DFT-LDA gives NiPtO3 [R-3] a maximum local spin moment of 1.335 μB.

TASK predicts that triclinic C₁₄H₁₀Cl₄FeO₂S₇ [P1̄, triclinic] has a maximum local spin moment of 4.041 μB.

rev-vdW-DF2 predicts that VHf2Pt2S10 [P-3m1] has a maximum local spin moment of 1.149 μB.

HSE03 gives tetragonal CrMoN₂ [P4/mmm, tetragonal] (at 3 GPa) (remark: doubtful: the run may have ended in a false, metastable or unconverged electronic or spin state) a maximum local spin moment of 2.758 μB.

HSE06 hybrid DFT predicts that MnGa2SbO8 [Cmmm] (at 15 GPa) has a maximum local spin moment of 2.532 μB.

mBEEF gives K3NiO2 [P42/mnm] a maximum local spin moment of 0.859 μB.

Experimentally, unstrained CuV2O6 (triclinic, P-1) has an ordered moment of 0.7 μB (for Cu, 0 K, powder neutron diffraction with NMR extrapolation). PBEsol+U gives triclinic copper metavanadate [P1̄, triclinic] (-2.4% biaxial strain in the (001) plane) a maximum local spin moment of 0.678 μB.

r2SCAN meta-GGA gives Fe5Ir [Amm2] (remark: doubtful) a maximum local spin moment of 2.734 μB.

r2SCAN meta-GGA gives Ba3FeTa2O9 [P-3m1] a maximum local spin moment of 3.678 μB.

r2SCAN+SOC predicts that trigonal Gd₂Pd₆In [P3̄m1, trigonal] has a maximum local spin moment of 6.806 μB and a largest single-atom μ_orb (magnitude) of 0.002 μB.

mBEEF predicts that trigonal BaNiO₂ [P3₁21, trigonal] (spins parallel) has a maximum local spin moment of 1.594 μB.

rVV10 gives monoclinic SeO₄ [C2/c, monoclinic] (remark: not the ground state) a maximum local spin moment of 0.472 μB.

GGA-PBEsol predicts that triclinic Sr₂LaRuO₆ [P1̄, triclinic] has a maximum local spin moment of 1.969 μB and an optical transition energy (median) of 5.750 eV.

GGA-PBEsol predicts that trigonal BaMn₂F₆ [P3̄1m, trigonal] (spins parallel) has a maximum local spin moment of 4.549 μB.

GGA-PBEsol predicts that A15 vanadium-gallium (spins alternating (111) planes) (remark: doubtful) has a maximum local spin moment of 0.000 μB.

HSE06 hybrid DFT predicts that orthorhombic Li₂FeAlO₄ [Pmn2₁, orthorhombic] has a maximum local spin moment of 4.129 μB.